crystal, space group, system, method, remark, result, observed
PtZn7, "Fm-3m, #225", -, PBEsol, -, bulk modulus K 125 GPa, -
LaMn2SiGeC, "P4mm, #99", -, r2SCAN+SOC, -, D(E) averaged from about 0.2 eV below to about 0.2 eV above E_F 0.462 states/eV per atom; highest spin magnetic moment among all atomic sites 3.168 Bohr magnetons; maximum absolute site-resolved orbital moment m_orb 0.006 Bohr magnetons, -
HgInSbSe, R3m, -, LDA, -, calculated band gap 0.00 eV, -
VPtS2Se2, "Pm, #6", -, rev-vdW-DF2, -, D(E) averaged from about 0.4 eV below to about 0.4 eV above E_F 0.460 states/eV per atom; DOS spin polarization near E_F 22.74 %; highest spin magnetic moment among all atomic sites 1.126 Bohr magnetons, -
BaRhSO6, "P312, #149", sheared by +0.75% between the [0001] and [11-20] axes, N12, -, D(E) averaged from about 0.2 eV below to about 0.2 eV above E_F 0.418 states/eV per atom; DOS spin polarization near E_F -66.60 %; highest spin magnetic moment among all atomic sites 0.485 Bohr magnetons, -
ordered Hf0.5Zr0.5N, "R-3m, #166", -, PBEsol, -, D(E) averaged from about 0.2 eV below to about 0.2 eV above E_F 0.311 states/eV per atom; average Fermi velocity 8.752 10⁵ m/s; energy per atom referenced to the P-6m2 structure -47.88 meV/atom, -
GeGaF5, "C2/c, #15", -, PBEsol, -, mean distance d_avg of the 4 nearest atoms from the Ge site 2.046 Å, -
β-dimolybdenum nitride, -, -, PBEsol, -, average volume per atom 11.7 Å3/atom, volume = 11.76 Å³/atom (diffraction)
AgZn5, "Cmmm, #65", (001)-plane biaxial strain: -2.4%, r2SCAN, doubtful, strain-induced change in total energy 7.501 meV/atom, -
NiCo6Ag, "P4/mmm, #123", -, LDA, -, formation energy per atom 0.20 eV per atom, -
Ti3InN, Pm-3m, -, PBEsol+DMFT, -, long-time d-shell moment in the paramagnet (maximum over sites) 0.272 Bohr magnetons; maximum instantaneous local moment of a d shell 1.623 Bohr magnetons; quasiparticle mass renormalization 1.340, -
Cd3PbS4, "Pm-3m, #221", -, PET-MAD-S 1.6 (machine-learned potential), -, formation energy per atom -0.68 eV per atom, -
Zn7S3Se4, "Imm2, #44", (001)-plane biaxial strain: -1%, Stillinger-Weber (force field), -, strain-induced change in total energy 1.574 meV/atom; average in-plane stress (tensile positive) -1.171 GPa, -
Sb3N5, "C2/c, #15", -, r2SCAN, doubtful: the gap is so narrow that the bands may be inverted, CBM effective mass 0.11 m0, -
CaCu4P2, Cmmm, -, MS2, -, D(E) averaged from about 0.2 eV below to about 0.2 eV above E_F 0.277 states/eV per atom, -
GaBN2, "P3m1, #156", (0001)-plane biaxial strain: +2%, GW (G0W0 from r2SCAN), -, calculated band gap 4.96 eV, -
MgCd2Zn3Te6, "Pmm2, #25", -, HSE06, -, a-axis length 4.472 Å; length of lattice vector b 4.474 Å; lattice parameter c 19.09 Å; theoretical density 5.263 g/cm³; average nearest-neighbor distance ⟨d_NN⟩ 2.722 Å, -
CdPb3Zn4Se8, "P3m1, #156", -, r2SCAN+rVV10, -, average volume per atom 28.0 Å3/atom, -
C10H6S2, "P-1, #2", external pressure of 3 GPa, vdW-DF2, -, calculated smallest direct gap 2.082 eV, -
SiC, P3m1, +2% uniaxial strain along [1-100], mBJ, -, CBM effective mass 0.40 m0, "unstrained SiC (α, P63mc): electron mass = 0.6 m_e (averaged effective mass)"
Cr3Mn4, "I4/mmm, #139", -, r2SCAN+rVV10, -, D(E) averaged from about 0.2 eV below to about 0.2 eV above E_F 1.093 states/eV per atom, -
WPd2Pt, "I4/mmm, #139", -, EAM (force field), without LO-TO splitting, highest-frequency Γ mode without LO–TO splitting 186 cm⁻¹, -
Y2Co3RuGe4, "P-4m2, #115", -, r2SCAN, -, average volume per atom 16.2 Å3/atom, -
Pt7Ge3Si, P-6m2, -, r2SCAN, -, a-axis length 4.021 Å; lattice parameter c 12.65 Å; theoretical density 15.11 g/cm³; average nearest-neighbor distance ⟨d_NN⟩ 2.531 Å, -
HfAuCu4, F-43m, -, SG4, -, average volume per atom 13.4 Å3/atom, -
PdRu, "P-3m1, #164", -, r2SCAN, -, a-axis length 2.724 Å; lattice parameter c 17.68 Å; theoretical density 12.13 g/cm³; average nearest-neighbor distance ⟨d_NN⟩ 2.661 Å, -
Ga2Se2Te, "I4_1md, #109", (001)-plane biaxial strain: +0.75%, LDA, -, average volume per atom 27.8 Å3/atom, unstrained Ga2Se2Te (I41md): volume = 28.26 Å³/atom (diffraction)
CrMoPt6, "P-6m2, #187", -, r2SCAN, -, bulk modulus K 259 GPa, -
manganese perrhenate, "P-3m1, #164", -, OFR2, not the ground state, highest spin magnetic moment among all atomic sites 4.394 Bohr magnetons, -
Ca2Sr2SiGe, "P-4m2, #115", -, HSE12s, doubtful, CBM effective mass 0.46 m0, -
orthorhombic cadmium diphosphide, -, "under biaxial strain of +2% in the (100) plane, other dimensions fixed", HSE12, -, calculated smallest direct gap 2.512 eV, "unstrained CdP2 (P43212): band gap = 2.02 eV (single crystal, 293 K)"
HfV2N, Cmc21, -, PBEsol, -, average volume per atom 13.0 Å3/atom, -